Simulation summary

[PET-OMAD-S (machine-learned potential)] InPS4 in I-4, No. 82: mean atomic volume = 24.0 Å3/atom; vs observed: volume = 23.87 Å³/atom (diffraction)